First-principles data

When CoPd3Ge2Si2 (Pm) is calculated with MACE-MPA-0 (machine-learned potential) (remark: without LO-TO splitting), the highest Γ-point phonon frequency is 303 cm-1. When Cd$_3$Se$_2$Te (No. 156) (+2% equibiaxial strain in (0001)) is calculated with PBEsol+D3(BJ), the E$_{strain}$ is 5.616 meV/atom and the ⟨σ$_∥$⟩ (tension positive) is 1.619 GPa. When titanium hafnium silicide (Ti$_3$HfSi$_4$) (No. 47) (cell parameters taken from Ti$_3$VSi$_4$) is calculated with TPSS, the density of states N(E) averaged over approximately E$_F$ ± 0.2 eV is 0.529 states/eV per atom. We ran DFT-PBEsol on NbBGe$_2$ (No. 160) and found that its volume per atom is 15.1 Å³/atom. We ran DFT-PBE on Sr$_2$OI$_2$ (No. 65) (remark: without LO-TO splitting) and found that its highest Γ-point phonon frequency is 337 cm-1. When NiCo$_2$SiGe (No. 187) (+1.5% equibiaxial strain in (0001)) is calculated with DFT-PBE, the density of states N(E) averaged over approximately E$_F$ ± 0.2 eV is 0.977 states/eV per atom, the E$_{strain}$ is 6.906 meV/atom and the ⟨σ$_∥$⟩ (tension positive) is 5.667 GPa. When cobalt molybdenum silicide (CoMoSi$_4$) (No. 65) is calculated with PET-OMat-S (machine-learned potential), the lowest ω$_{opt}$(Γ) (< 0 if imaginary) is -160.7 cm-1. We ran DFT (LDA) on ScIn2AlO6 (R3) and found that its electron band mass is 0.34 m_e. When WMoSe$_2$Te$_2$ (No. 6) (sheared by +5.4% between the [100] and [010] axes) is calculated with PBE+D3(BJ), the density of states N(E) averaged over approximately E$_F$ ± 0.4 eV is 0.308 states/eV per atom, the E$_{strain}$ is 11.52 meV/atom and the shear stress σ$_s$ is 3.070 GPa. When V3Mn3Sn2 (Amm2) (+1.6% biaxial strain in the (001) plane) is calculated with SevenNet-l3i5 (machine-learned potential), the E$_{strain}$ is 4.210 meV/atom and the ⟨σ$_∥$⟩ (tension positive) is 2.891 GPa. We ran GLLB-SC on potassium yttrium tin oxide (KYSn$_2$O$_6$) (No. 38) (pressure: 7.5 GPa) and found that its electron band mass is 0.29 m_e. We ran DFT-PBE on a freestanding sheet of tungsten molybdenum sulfide (WMoS$_4$) (biaxial in-plane strain ε = +0.75%) and found that its electron band mass is 0.39 m_e. When barium strontium lead oxide (Ba$_2$SrPbO) (No. 123) (+1.2% equibiaxial strain in (001)) is calculated with DFT-HSE06, the theoretical smallest direct gap is 0.184 eV. Experiment gives unstrained GeO2 (rutile, P42/mnm) a band gap of 4.68 eV (10 K, optical absorption). We ran DFT-PBEsol on rutile germanium oxide (+2% equibiaxial strain in (001)) and found that its theoretical bandgap energy is 1.04 eV. Measurements on BaTiO3 (tetragonal, P4mm) find a smallest direct gap of 3.13 eV (single crystal, 298 K, from k^2 extrapolation, optical absorption edge). We ran GLLB-SC on orthorhombic barium titanium oxide and found that its theoretical smallest direct gap is 4.334 eV. When Cd$_2$STe (No. 8) is calculated with DFT-PBEsol, the theoretical bandgap energy is 0.00 eV. When Mg$_4$SSe$_3$ (No. 156) is calculated with PET-MAD-S 1.6 (machine-learned potential), the volume per atom is 25.4 Å³/atom. When tungsten molybdenum carbide (WMoC) (No. 160) is calculated with PET-MAD-S 1.6 (machine-learned potential), the volume per atom is 12.3 Å³/atom. We ran DFT-PBEsol on InNaO (P-42m) and found that its volume per atom is 21.4 Å³/atom. When Cd$_5$S$_4$Se (No. 71) is calculated with DFT-PBE, the theoretical bandgap energy is 0.00 eV. When Fe$_3$SbO$_7$ (No. 160) is calculated with CHGNet 0.3.0 (machine-learned potential), the volume per atom is 13.4 Å³/atom. When tantalum vanadium carbide (Ta$_3$VC$_4$) (No. 47) is calculated with DFT (LDA), the enthalpy of formation is -0.67 eV per atom. When SnWTe4 (P-6m2) is calculated with rev-vdW-DF2, the enthalpy of formation is 0.04 eV per atom. We ran DFT-PBEsol on Pb$_2$GeSiO$_8$ (No. 12) (remark: doubtful: it includes the strain energy of another functional's geometry) and found that its enthalpy of formation is -1.43 eV per atom.